Simulation summary

Q: What does PBEsol+U give for rhombohedral AlPrO3 (remark: doubtful: the run may have ended in a false, metastable or unconverged electronic or spin state)?
A: The electronic density of states near the Fermi level (within about 0.4 eV) is 0.520 states/eV per atom, the spin polarization ratio near the Fermi energy is 100 % and the largest local magnetic moment (spin contribution) is 1.960 Bohr magnetons.

Task: estimate the r2SCAN result for Cr3V5 in R32.
Answer: electronic density of states near the Fermi level (within about 0.4 eV) 1.083 states/eV per atom, maximum zone-centre vibrational frequency of the computational cell 318.9 cm⁻¹ and ΔE_mix vs. Pm-3n Cr and Pm-3n V -5.916 meV/atom

Q: What does r2SCAN give for Fe3YLa2Si6 in C2/m?
A: The electronic density of states near the Fermi level (within about 0.4 eV) is 0.703 states/eV per atom.

Q: What does LDA give for Hf3WS8 in P-6m2?
A: The electronic density of states near the Fermi level (within about 0.4 eV) is 0.235 states/eV per atom.

Q: What does SCAN give for Fe3CoB2 in Fmm2?
A: The electronic density of states near the Fermi level (within about 0.4 eV) is 0.539 states/eV per atom, the spin polarization ratio near the Fermi energy is -55.11 % and the largest local magnetic moment (spin contribution) is 2.566 Bohr magnetons.

Q: What does PBEsol give for CuCo2Nb in Immm?
A: The electronic density of states near the Fermi level (within about 0.4 eV) is 0.596 states/eV per atom.

Task: estimate the r2SCAN result for GaAgSc in Cmcm.
Answer: electronic density of states near the Fermi level (within about 0.4 eV) 0.627 states/eV per atom

Task: estimate the LDA result for Sn3InLu2O6 in C2/m.
Answer: electronic density of states near the Fermi level (within about 0.4 eV) 0.132 states/eV per atom

Q: What does r²SCAN+SOC give for InAu6 in C2/m?
A: The electronic density of states near the Fermi level (within about 0.4 eV) is 0.285 states/eV per atom.

Q: What does OFR2 give for Y3MgO in Pm-3m?
A: The electronic density of states near the Fermi level (within about 0.4 eV) is 0.663 states/eV per atom.

Task: estimate the PBEsol result for Ni4Pt4Fe in I4/mmm.
Answer: electronic density of states near the Fermi level (within about 0.4 eV) 1.070 states/eV per atom, spin polarization ratio near the Fermi energy -25.61 %, polycrystalline shear modulus in the Voigt-Reuss-Hill approximation 104.4 GPa, VRH Young's modulus 274.6 GPa, elastic stiffness constant C11 406.2 GPa and elastic stiffness constant C12 138.0 GPa

Task: estimate the WC result for ZnRhV in P4/nmm.
Answer: electronic density of states near the Fermi level (within about 0.4 eV) 0.696 states/eV per atom

Task: estimate the HSE06 result for AlMn2B2 MAB phase.
Answer: electronic density of states near the Fermi level (within about 0.4 eV) 0.123 states/eV per atom, spin polarization ratio near the Fermi energy 72.41 % and largest local magnetic moment (spin contribution) 0.626 Bohr magnetons
When it is measured, the ordered moment is 0.71 μB (for Mn, at 1.6 K, by neutron diffraction).

Task: estimate the HSE06 result for Ga3Ba2Si in P6/mmm.
Answer: electronic density of states near the Fermi level (within about 0.4 eV) 0.363 states/eV per atom

Q: What does r2SCAN give for TaNb2C3 in P4/nmm?
A: The electronic density of states near the Fermi level (within about 0.4 eV) is 0.320 states/eV per atom.

Task: estimate the r2SCAN result for Sr5CaAg4Zn2 in C2/m (at 2 GPa).
Answer: electronic density of states near the Fermi level (within about 0.4 eV) 0.705 states/eV per atom